VTiC2 (R-3m); SevenNet-l3i5 (machine-learned potential); volume per atom 9.6 Å^3/atom
AlGaAsSb (Pm), 2 + 2 superlattice; PBE; volume per atom 26.9 Å^3/atom
CoPdPtNi2 (Pc), 2 + 2 superlattice; PBEsol; volume per atom 12.4 Å^3/atom
Ti₄Al₂BiSb (Pmmm), 1 + 1 superlattice; LDA; volume per atom 17.5 Å^3/atom
Ca₂TeSe (P4/nmm), 4 + 4 superlattice; PBEsol; volume per atom 28.4 Å^3/atom
ZrTi₂VSi₄ (Pmmm); RPBE; volume per atom 15.4 Å^3/atom
hcp Ag (P63/mmc); PBE; volume per atom 17.8 Å^3/atom [experimental value: volume = 17.81 Å³/atom (diffraction)]
RbAgY₂F₈ (P2/m), 1 + 1 superlattice; PBEsol; volume per atom 15.5 Å^3/atom
RuOs (P-3m1), 2 + 2 superlattice; PW91; volume per atom 14.1 Å^3/atom
CsKNa₂Au₄ (Pmmm), 1 + 1 superlattice; r2SCAN; volume per atom 27.4 Å^3/atom
Y₃SiGeF (Pmm2), 1 + 1 superlattice; PBEsol; volume per atom 22.9 Å^3/atom
MnFe₃Ni₃Co (Pmm2), 2 + 2 superlattice; PBEsol; volume per atom 11.0 Å^3/atom